monoclinic IrTi₂Ge₂ (0 0 1) surface (C2/m), 8.4 Å thin film; r2SCAN+SOC; work function 4.16 eV
monoclinic ordered Ga₀.₇₅In₀.₂₅As₀.₈₇₅Sb₀.₁₂₅ (Cm); PET-OMAD-S (machine-learned potential); transverse speed of sound in a polycrystal 2.384 km/s; elastic Debye temperature 271.2 K
hexagonal SnZnCa (P6₃mc); DFT-r2SCAN; volume 23.6 Å³ per atom [observed: volume = 23.86 Å³/atom (diffraction)]
trigonal Pd₂Co₃Fe (112̄0) surface (P3m1), 7.8 Å thin film; DFT-PBEsol; work function 4.61 eV
monoclinic GaCoFe₂C (P2/m), point defect Hg_Ga, on 1 of 6 sublattice sites; DFT-PBEsol; density of states within about 0.4 eV of the Fermi level 0.951 states/eV per atom; spin polarisation near the Fermi level -34.87 %; net spin moment of the cell 13.48 μB; largest spin moment on one atom 1.170 μB
L12 Pt3Sn (Pm-3m), (111) surface, 9.3 Å film; DFT-HSE06; density of states within about 0.2 eV of the Fermi level 0.572 states/eV per atom
tetragonal AgPt₈ (1 0 0) surface (I4/mmm), 15.1 Å thin film; DFT-r2SCAN; density of states within about 0.2 eV of the Fermi level 1.153 states/eV per atom
tetragonal Zn₂NbTi₉ (P4/mmm), neutral point defect V_Ti (site 1 of 4), 24 atoms/cell; DFT-r2SCAN; mean outward shift of the defect site's first shell of neighbours -0.032 Å; largest shift of a host atom 0.063 Å
rhombohedral barium hexafluoroplumbate (BaPbF₆) (R3̄m); DFT-HSE06; calculated widest gap near the Fermi level 5.525 eV; calculated gap between filled and empty levels 5.525 eV
orthorhombic ordered Sc₀.₅Al₀.₅N (Pmm2), neutral point defect V_N (site 6 of 6), 48-atom supercell, referenced to the pure elements; DFT-r2SCAN; defect formation energy 4.53 eV
MgIn4Ga4 (I4/mmm), neutral In-on-Ga antisite, 27-atom cell, from the pure elements; DFT-HSE06 (remark: doubtful: it includes the strain energy of another functional's geometry); defect formation energy 0.19 eV
monoclinic Ta₂Y₂C₃ (0 0 1) surface (C2/m), 5.4 Å thin film; DFT-HSE06; density of states within about 0.2 eV of the Fermi level 0.440 states/eV per atom
tetragonal ordered Mg₀.₂₅Hg₀.₂₅Zn₀.₅Te (I4̄2m); DFT-r2SCAN; volume 31.4 Å³ per atom
tetragonal Mn₄HfAs₂ (P4₂/mnm); DFT-HSE06 (remark: doubtful: it includes the strain energy of another functional's geometry); energy of formation 0.26 eV per atom
niobium gallium carbide MAX phase, point defect Mg_Ga, on 1 of 8 sublattice sites; DFT-HSE06; substitution energy 1.06 eV
tetragonal Al₄CuRu (1 0 1) surface (P4/nbm), 11.7 Å thin film; rev-vdW-DF2; calculated band gap 0.00 eV